- orthorhombic ScWNi (Imma): PBEsol density 10.11 g/cm3, length of lattice vector a 5.006 Å, unit-cell edge length b 5.143 Å, mean Ni-site bond distance (CN = 12) 2.777 Å
- Ti3VSiC2 (Cmcm): r2SCAN+SOC density of states N(E) averaged over approximately E$_F$ ± 0.4 eV 0.397 states/eV per atom
- cubic ordered Ta$_{0.25}$Nb$_{0.75}$B (Pm$\bar{3}$m), uniaxial [110] strain of -1.6%: r2SCAN+D3(BJ) density of states N(E) averaged over approximately E$_F$ ± 0.2 eV 0.206 states/eV per atom, elastic strain energy 3.616 meV/atom, uniaxial stress σ (positive in tension) -5.990 GPa
- rhombohedral NbVRu$_3$Si$_2$ (R3m): PBEsol density of states N(E) averaged over approximately E$_F$ ± 0.2 eV 0.125 states/eV per atom
- triclinic Zn$_5$HgS$_6$ (P1): PET-OMAD-S (machine-learned potential) cell volume per atom 18 Å3/atom
- rhombohedral Au$_3$NbSe$_3$Te (R3m): vdW-DF CBM effective mass 0.24 m_e
- tetragonal FeCoPt$_4$Ni$_4$ (P4mm): r2SCAN+rVV10 net magnetization 1.0 Bohr magnetons per atom
- tetragonal BaMgCu$_5$P$_2$ (P4/mmm): PBEsol cell volume per atom 16 Å3/atom
- tetragonal CoMn$_3$ (P4/nmm): PET-OMat-S (machine-learned potential) C$_{44}$ 162.6 GPa, Voigt-Reuss-Hill Poisson ratio ν$_{VRH}$ 0.186, aggregate compressional wave velocity V$_P$ 5.489 km s⁻¹, shear sound speed (polycrystalline) 3.409 km s⁻¹, Debye temperature from elastic constants 508.1 K
- tetragonal ordered Cs$_{0.5}$Na$_{0.5}$ZnP (P4mm): MACE-MPA-0 (machine-learned potential) incompressibility 29 GPa
- tetragonal Au$_2$CuSn (P4/mmm): HSE06 computed band gap 0.0 eV
- InTaNi2 (P4/mmm): HSE06 computed band gap 0.0 eV
- orthorhombic Hf$_2$Ga$_3$ (Cmcm): PBEsol density of states N(E) averaged over approximately E$_F$ ± 0.2 eV 0.389 states/eV per atom
- tetragonal Ti$_2$Co$_4$GeAl (P4/mmm): MACE-MPA-0 (machine-learned potential) E$_{form}$ -0.5 eV atom⁻¹
- monoclinic C$_3$H$_3$BrN$_2$O$_3$ (P2$_1$/m), +0.5% (001) biaxial strain: HISS CBM effective mass 4.05 m_e
- monoclinic Ca$_4$SbBr$_5$ (C2/m): HSE06 cell volume per atom 34 Å3/atom
- triclinic V$_2$FePtNi$_4$Pd$_4$ (P1): PET-OMat-S (machine-learned potential) E$_{form}$ -0.2 eV atom⁻¹
- ScInAl2O6 (P-3m1): PBEsol Debye temperature from elastic constants 677.2 K
- monoclinic FePS (P2$_1$/c): B3PW91 computed minimum direct band gap 2.004 eV
- CrRu2ZnHg (Pmmn): BEEF-vdW (remark: doubtful: it includes the strain energy of another functional's geometry) E$_{form}$ 0.2 eV atom⁻¹
- zinc-blende NbN (F$\bar{4}$3m), pressurized to 1.5 GPa: PET-MAD-S 1.6 (machine-learned potential) cell volume per atom 13 Å3/atom [measured: NbN (Fm-3m) at ambient pressure: volume 10.50 Å³/atom (diffraction)]
- monoclinic C$_3$H$_5$AuClN (P2$_1$/m), pressurized to 4 GPa: MACE-MPA-0+D3(BJ) (machine-learned potential) cell volume per atom 11 Å3/atom
- monoclinic Y$_4$CNS$_2$ (P2/m), +1.6% (001) biaxial strain: r2SCAN cell volume per atom 19 Å3/atom
- monoclinic C$_{10}$H$_8$I$_2$N$_2$Pt (C2/c): TM computed band gap 1.7 eV